DFT results

Compound  Symmetry  System  Theory  Volume per atom [Å^3/atom]  measured
orthorhombic ZrTa2Si6  C222  -  r2SCAN  15.1  -
trigonal ordered Sn0.25Si0.25Ge0.5  P3m1  P3m1 configuration, 33% heteroatomic pairs  SevenNet-0 (machine-learned potential)  25.5  -
tetragonal Ru2HgSi  P4/mmm  under uniaxial strain of -2.4% in the [110] direction  PET-MAD-S 1.6 (machine-learned potential)  14.5  -
PdTe2  P-3m1  at 1.5 GPa  PBEsol  23.4  PdTe2 (P-3m1) at ambient pressure: volume 23.90 Å³/atom (113 K, diffraction)
FePt  P-6m2  -  EAM (force field)  12.4  FePt (P4/mmm): volume 13.70 Å³/atom (diffraction)
rhombohedral RuCoSi4  R-3m  at 1.5 GPa  CHGNet 0.3.0 (machine-learned potential)  13.8  -
rhombohedral ordered In0.2Al0.8Sb  R3m  at 1 GPa  PET-OMat-S (machine-learned potential)  30.8  -
Mg2SnGeN4  Pc  -1% biaxial strain in the (001) plane  PET-OMat-S (machine-learned potential)  13.0  -
monoclinic LaCuS2  P2_1/c  -  PBE  21.1  volume 20.70 Å³/atom (diffraction)
trigonal WMoS3Se  P3m1  at 1 GPa  MACE-MPA-0+D3(BJ) (machine-learned potential)  18.1  -
monoclinic ordered In0.5Ga1.5O3  Cm  biaxial ε∥ = -1%, (010) plane  SevenNet-l3i5 (machine-learned potential)  11.7  -
hexagonal ordered NiS0.5Se0.5  P-6m2  -  PET-MAD-S 1.6 (machine-learned potential)  14.2  -
trigonal Mo2Co2NiSi4  P3m1  -  PBEsol  13.4  -
cubic Rb2HfI6  Fm-3m  -  SevenNet-l3i5 (machine-learned potential)  45.9  -
rhombohedral ordered Cd0.5Zn0.5Se  R3m  biaxial ε∥ = +2%, (0001) plane  PBE+D3(BJ)  26.0  -
cubic PdSe2  Pa-3  biaxial ε∥ = +1.5%, (110) plane  r2SCAN  20.5  unstrained PdSe2 (Pbca): volume 21.20 Å³/atom (diffraction)